With PET-MAD-S 1.6 (machine-learned potential), we obtain for WSi3C4 (P3m1, #156) an elastic constant C44 of 103.3 GPa, a Poisson's ratio (Hill average) of 0.248, a longitudinal speed of sound in a polycrystal of 8.188 km/s, a transverse speed of sound in a polycrystal of 4.738 km/s and an elastic Debye temperature of 706.6 K. Calculations on MoWS2Se2 (Pm, #6) with GFN1-xTB (tight binding) yield a bulk modulus of 54 GPa. Calculations on Ta2SrLi2S7 (I4/mmm, #139) (under 2 GPa pressure) with AM05 (remark: doubtful: the average over energy may be far from the value at the Fermi level itself, and can even change the other way) yield a density of states within about 0.4 eV of the Fermi level of 0.166 states/eV per atom. Calculations on AlBN2 (P3m1, #156) (under uniaxial strain of +2.4% in the [0001] direction) with GGA-PBEsol yield an energy relative to the unstrained cell of 8.628 meV/atom and a uniaxial stress, positive in tension of 14.09 GPa. With PBE+D3(BJ), we obtain for MoSTe (P3m1, #156) (+1% isotropic strain within the (0001) plane) a lattice constant a of 3.353 Å, a lattice constant c of 25.62 Å, a density of 6.807 g/cm³, a mean distance to the nearest neighbour of 2.545 Å, a shortest distance from S to its first shell of neighbours of 2.421 Å and a longest distance from S to its first shell of neighbours of 2.447 Å. With GGA-PBEsol, we obtain for Na3Ag2 (P4/mmm) a density of states within about 0.2 eV of the Fermi level of 0.285 states/eV per atom. Calculations on a sheet of MoNbS3Se with rev-vdW-DF2 yield a density of states within about 0.2 eV of the Fermi level of 0.477 states/eV per atom. Calculations on WTaC2 (C2/m, #12) with LAK yield a density of states within about 0.4 eV of the Fermi level of 0.356 states/eV per atom. With DFT-LDA, we obtain for CdNiPt2 (C2/m, #12) (+0.5% isotropic strain within the (010) plane) a density of states within about 0.2 eV of the Fermi level of 0.974 states/eV per atom, a mean Fermi velocity of 3.362 10⁵ m/s, an energy relative to the unstrained cell of 0.686 meV/atom and a mean in-plane stress, positive in tension of 1.622 GPa. Calculations on Sn3WO8 (Pmmm, #47) with r2SCAN meta-GGA (remark: doubtful) yield a density of states within about 0.4 eV of the Fermi level of 0.316 states/eV per atom. With GGA-PBE, we obtain for La2AsF2Cl (P4mm, #99) (remark: without LO-TO splitting) a top optical phonon of 286 cm⁻¹. Calculations on CoSc3C4 (Immm, #71) (under uniaxial strain of -3% in the [100] direction) with r2SCAN meta-GGA yield a lattice constant a of 3.337 Å, a lattice constant b of 4.361 Å, a lattice constant c of 12.02 Å, a density of 4.593 g/cm³, a mean distance to the nearest neighbour of 1.865 Å and a shortest distance from Sc to its first shell of neighbours of 2.343 Å. Measurements on CoSc3C4 (high-temperature orthorhombic, Immm) find a = 3.395, b = 4.375, c = 11.997 Å (single crystal, 300 K, single-crystal X-ray diffraction, on the paper's own axes). Calculations on elpasolite LaLiCs2Cl6 (Fm-3m, #225) (applied [001]–[110] shear of +1.5%) with HSE06 hybrid DFT yield a calculated smallest direct gap of 6.325 eV. Calculations on Hf2CN (R-3m, #166) (under uniaxial strain of +1% in the [0001] direction) with DFT-LDA yield a density of states within about 0.2 eV of the Fermi level of 0.226 states/eV per atom, a mean Fermi velocity of 9.062 10⁵ m/s, an energy relative to the unstrained cell of 1.450 meV/atom and a uniaxial stress, positive in tension of 4.400 GPa. With GGA-PBEsol, we obtain for baddeleyite-type NbNO (-1.5% isotropic strain within the (001) plane) a lattice constant a of 4.878 Å, a lattice constant b of 4.941 Å, a lattice constant c of 5.218 Å, a density of 6.576 g/cm³, a mean distance to the nearest neighbour of 1.984 Å and a shortest distance from Nb to its first shell of neighbours of 1.963 Å. When NbNO (P21/c) is measured, a = 4.97, b = 5.033, c = 5.193 Å (298 K, X-ray diffraction, on the paper's own axes). With DFT-LDA, we obtain for α-cristobalite-type CO2 (P41212, #92) (under 6 GPa pressure) a volume of 7.0 Å³ per atom. As measured, CO2 (Pa-3) at ambient pressure has a volume of 14.82 Å³/atom (150 K, diffraction). With GGA-PBEsol, we obtain for KCu3O2 (R-3m) (on the lattice of AgCu3O2) a mean distance to the nearest neighbour of 1.864 Å. With SevenNet-0 (machine-learned potential), we obtain for PtRh (P-6m2, #187) (under 8 GPa pressure) a volume of 14.5 Å³ per atom. Calculations on Th3Si2 (P4/mbm, #127) (+1% isotropic strain within the (100) plane) with SevenNet-l3i5 (machine-learned potential) yield a lowest optical phonon at the zone centre (negative if imaginary) of 54.89 cm⁻¹. With r2SCAN meta-GGA, we obtain for rock-salt KF (+0.8% isotropic strain within the (001) plane) a density of 2.535 g/cm³, a mean distance to the nearest neighbour of 2.651 Å, a shortest distance from F to its first shell of neighbours of 2.651 Å, a longest distance from F to its first shell of neighbours of 2.679 Å and a strain normal to the (001) plane of -0.286 %. Measurements on unstrained KF (cubic, Fm-3m) find a density of 2.481 g/cm³. With GGA-PBEsol, we obtain for Pb2Ir3La (P6/mmm, #191) a volume of 20.8 Å³ per atom. Calculations on RbKSeBr6 (P4/nmm, #129) with GGA-PBE yield an energy relative to the I-4m2 order of -0.551 meV/atom. Calculations on CoFe2Ru (P4/mmm, #123) with GGA-PBEsol yield a calculated band gap of 0.00 eV. Calculations on AgNiSi4 (P4/mmm, #123) with r2SCAN meta-GGA yield a density of states within about 0.2 eV of the Fermi level of 0.338 states/eV per atom.